compound, symmetry, theory, bulk modulus [GPa], experiment
rhombohedral CoCO3 (cobalt carbonate), R-3c, revTPSS, 127, "bulk modulus 125 GPa (calcite structure, powder, 300 K, high-pressure energy-dispersive XRD)"